{"formula": "Ti3VC2", "sg": "Imma", "xc": "r2SCAN", "calculated band gap [eV]": 0.00}
{"formula": "ordered BeSiAs1.5P0.5", "sg": "C2, No. 5", "case": "Ga incorporated on the Si sublattice (GaSi)", "xc": "a hydrogen-like model (on r2SCAN's band mass)", "remark": "a hydrogen-like estimate", "defect's acceptor level, above the valence-band top [eV]": 0.05, "defect's deepest level, from the nearer band edge [eV]": 0.05}
{"formula": "Pb3Te2Br2", "sg": "R-3m, No. 166", "xc": "vdW-DF-cx", "density [g/cm³]": 7.14, "energy above competing phases [meV/atom]": 27}
{"formula": "SnSb2Te3", "sg": "P-3m1", "xc": "r2SCAN+rVV10", "bulk modulus [GPa]": 35}
{"formula": "CaMnGeO4", "sg": "Pnma", "xc": "r2SCAN+U", "density [g/cm³]": 4.08, "energy above competing phases [meV/atom]": -16}
{"formula": "CaRh2B2", "sg": "Fddd, No. 70", "xc": "r2SCAN", "volume [Å³ per atom]": 14.4, "observed": "volume 14.29 Å³/atom (diffraction)"}
{"formula": "CdAlBiTe", "sg": "Pmm2, No. 25", "xc": "r2SCAN", "density [g/cm³]": 5.86, "cohesive energy [eV/atom]": 2.53, "states at Fermi level [per eV per atom]": 0.005}
{"formula": "Rb2CuTaTe4", "sg": "Fddd, No. 70", "xc": "r2SCAN+rVV10", "formation energy [eV per atom]": -0.75}